Computed values

Crystal, Space group, System, experimental value, Method, Remark, Result
YSc2N3, P-3m1, +2% uniaxial strain along [0001], -, PBE, -, strain energy E_s 5.255 meV atom⁻¹; tension-positive uniaxial stress 6.937 GPa
BaMn2Bi2, #139, on the lattice of BaMn2Sb2, "unstrained BaMn2Bi2 (ThCr2Si2-type, I4/mmm): ordered moment = 3.83 μB (single crystal, for Mn, 4 K, single-crystal neutron diffraction)", SCAN, -, N(E) within ~0.2 eV of E_F 0.748 states/eV per atom; spin polarisation near the Fermi level -44.56 %; largest single-site spin moment (m_max) 3.904 Bohr magnetons
PdCoB, Fmmm, -, -, PET-OMat-S (machine-learned potential), -, mean atomic volume 10.5 A^3/atom
FePd3Cu3Al, P-4m2, +2.4% biaxial strain in the (001) plane, -, r²SCAN+rVV10, -, net magnetic moment μ 0.49 μB/atom
TaTe2, #194, -, -, rev-vdW-DF2, -, N(E) within ~0.2 eV of E_F 0.939 states/eV per atom
MgTiO3, #140, -, "MgTiO3 (geikielite, R-3): band gap = 3.7 eV", HSE06, -, calculated minimum direct energy gap 3.762 eV
Pb2Rh2O5, #123, -, -, PW91, -, N(E) within ~0.2 eV of E_F 0.752 states/eV per atom
SnGe2SiO8, #35, +2% biaxial strain in the (001) plane, -, HSE06@PBE, -, calculated minimum direct energy gap 3.020 eV
Sn4S2TeSe, Pm, +1.2% biaxial strain in the (001) plane, -, rVV10, -, hole effective mass (harmonic mean over directions) 1.224 m₀; strain energy E_s 1.647 meV atom⁻¹; mean in-plane normal stress in the tension-positive convention 0.725 GPa
VWS4, #164, -, -, r2SCAN, -, calculated energy gap 0.00 eV
Hg2SSe, #166, -, -, LDA, -, E_form -0.30 eV per atom
YCuS2O8, #38, -, -, MACE-MPA-0 (machine-learned potential), doubtful: it relaxed to a cell whose proportions differ from the given one's by over 8%, softest optical mode frequency at q = 0 (negative if unstable) 23.06 cm^-1
6H-SiC, #186, -, -, GFN1-xTB (tight binding), -, relative total energy (P3m1 phase taken as zero) -664.4 meV atom⁻¹
ScN, #186, on the lattice of InN, unstrained ScN (Fm-3m): Debye temperature = 721 K, PET-OMat-S (machine-learned potential), -, second-order elastic constant C44 59.85 GPa; Poisson's ratio (Voigt–Reuss–Hill average) 0.273; longitudinal sound speed in the polycrystalline material 7.386 km/s; isotropic aggregate V_S 4.126 km/s; Debye characteristic temperature from elastic data 541.8 K
ZrAgZnC2, #119, -2.4% biaxial strain in the (001) plane, -, LDA, -, N(E) within ~0.2 eV of E_F 0.452 states/eV per atom
LiScO2, #62, -, -, PBEsol, -, E_form -3.02 eV per atom
MgAg2, #71, -0.75% uniaxial strain along [001], -, EAM (force field), doubtful: it relaxed to a cell whose proportions differ from the given one's by over 8%, softest optical mode frequency at q = 0 (negative if unstable) 82.36 cm^-1
Cd2Mg3Se3Te2, #160, -, -, MACE-MPA-0 (machine-learned potential), without LO-TO splitting, ω_max(Γ) 291 cm^-1
WMoN2, #164, -, -, PBE+SOC, -, calculated energy gap 0.00 eV
Zn3SeTe2, #156, "+2% biaxial strain in the (0001) plane, other dimensions held", -, PBEsol, -, hole effective mass (harmonic mean over directions) 0.213 m₀; strain energy E_s 7.414 meV atom⁻¹; mean in-plane normal stress in the tension-positive convention 2.328 GPa
In2GaS3, #71, -, -, PBE, -, E_form -0.41 eV per atom
AsGaSc2N4, Pm, -, -, PBEsol, -, hole effective mass (harmonic mean over directions) 1.130 m₀
NbAg, Pmma, on the lattice of MoAg, -, r2SCAN, -, ⟨d_NN⟩ 2.683 Å; Nb-site bond length averaged over the 12 nearest neighbours 2.856 Å
ZrGe2N4, #160, -, -, PBEsol, doubtful, hole effective mass (harmonic mean over directions) 1.006 m₀